## HfCoNiSi₂ [I4̄m2], (110)-plane biaxial strain: +1.2%
PET-OMat-S (machine-learned potential) results
volume per atom: 13.6 Å^3/atom

## Hf₂Zr₂SnS₁₀ [P3̄m1]
PBE+D3(BJ) results
CBM effective mass: 0.59 m₀

## Fe₂AlB₂ MAB phase
GGA-PBE results
magnetic moment: 0.53 μ_B/atom
experiment: net moment = 0.48 μB/atom (at 2 K, by magnetometry, on a single crystal)

## Cd5S4Te [I-4m2], on the lattice of Hg5S4Te
GGA-PBEsol results
CBM effective mass: 0.07 m₀

## Nb [Im-3m]
GGA-PBEsol results
density of electronic states g(E) within roughly 0.2 eV on either side of the Fermi level: 1.528 states/eV per atom
⟨vF⟩: 5.546 10⁵ m/s

## WHf₂ReS₅Se₃ [Pm]
PBE+D3(BJ) results
enthalpy of formation: -0.95 eV per atom

## TiCl4 [P2/c], on the lattice of ZrCl4
PBE+D3(BJ) results
remark: doubtful
harmonic average of the effective mass of holes over crystal directions: 3.233 m₀

## Fe2CoPtB2 [Fmm2]
LDA results
enthalpy of formation: -0.23 eV per atom

## rock-salt TiN
GGA-PBE results
volume per atom: 9.6 Å^3/atom
experiment: volume = 9.49 Å³/atom (diffraction)

## MgSiP₂ [P3m1], fixed MgSiAs₂ cell
LDA results
density of electronic states g(E) within roughly 0.2 eV on either side of the Fermi level: 0.157 states/eV per atom
⟨vF⟩: 1.992 10⁵ m/s

## SbTaBi₂I₂ [P6̄m2]
LAK results
density of electronic states g(E) within roughly 0.2 eV on either side of the Fermi level: 0.564 states/eV per atom

## TiS₂, 2D sheet
GGA-PBEsol results
work function: 5.73 eV

## Ba₂Mn₃As₂O₂ [I4̄m2], uniaxial strain ∥ [110]: -3%
revPBE results
calculated electronic band gap: 0.00 eV

## ZnSiN₂ [P6̄m2]
LDA results
density of electronic states g(E) within roughly 0.2 eV on either side of the Fermi level: 0.266 states/eV per atom
⟨vF⟩: 5.455 10⁵ m/s

## TaTiCo₆Al₄ [Pmm2], (001)-plane biaxial strain: -1.5%
GGA-PBE results
cell parameter a: 2.904 angstrom
lattice parameter b: 5.733 angstrom
lattice constant c: 8.870 angstrom
ρ: 7.763 g/cm³
mean nearest-neighbour (NN) spacing: 2.508 angstrom
minimum first-shell distance around Ta: 2.531 angstrom

## MoSe₂, 2D sheet, +1% in-plane uniaxial strain perpendicular to the shortest lattice vector
GGA-PBE results
remark: without LO-TO splitting
highest phonon wavenumber at q = 0 (without LO–TO splitting): 341 cm^-1